Calculated properties

crystal; space group; system; functional; remark; result; lab value
HfGeO₄; Cmmm; -; MACE-MPA-0+D3(BJ) (machine-learned potential); -; bulk elastic modulus 202 GPa; HfGeO4 (I41/a): bulk modulus 242 GPa (high-pressure angle-dispersive powder X-ray diffraction)
SrPbTi₂O₆; I-42m; -; SevenNet-0 (machine-learned potential); -; highest Γ-point phonon frequency of the simulation cell 774.0 cm⁻¹; -
BaPbHf₂O₆; Pmm2; neutral barium interstitial (Baᵢ), simulation box of 30 atoms; DFT (PBE); -; greatest distance moved by any host atom 3.238 Å; -
ordered NbAs₀.₅P₀.₅; Imm2; (010) surface, 6.8 Å thick layer; DFT (PBEsol); -; electron work function 4.7 eV; -
CoNiB₂; Amm2; (010) surface, 5.8 Å thick layer; DFT-LDA; -; electron work function 5.1 eV; -
Zr₄GeSb₇; Pm; neutral vacancy on the antimony sublattice (V_Sb) (site 2 of 7), simulation box of 24 atoms; r2SCAN meta-GGA; -; mean density of states in a window of roughly ±0.4 eV centred on EF 0.346 states/eV per atom; -
ordered Ge₀.₅Si₀.₅O₂; Pmn2₁; -; SevenNet-l3i5 (machine-learned potential); -; ΔEf -2.1 eV/atom; -
TiTaCo₆; P4/mmm; substitutional zirconium impurity at the tantalum site (Zr_Ta), 1 out of 4; r2SCAN meta-GGA; doubtful: it includes the strain energy of another functional's geometry; substitutional energy 0.5 eV; -
NaH; Fm-3m; (001) surface, 7.2 Å thick layer; DFT (PBEsol); -; calculated band gap 3.2 eV; -
CoPdAs; Pnma; -; DFT (PBE); -; mean density of states in a window of roughly ±0.4 eV centred on EF 0.486 states/eV per atom; -
KCl; Pm-3m; -; RPBE; -; "calculated largest Eg near the Fermi energy 5.949 eV; calculated highest occupied to lowest unoccupied eigenvalue gap 5.949 eV"; KCl (NaCl structure, Fm-3m): band gap 8.5 eV (approximate value)
TaNb₂Ru₉; P4/mmm; neutral vacancy on the niobium sublattice (V_Nb), 24-atom supercell, elemental reference states; PET-OMat-S (machine-learned potential); -; formation energy E_f 4.1 eV; -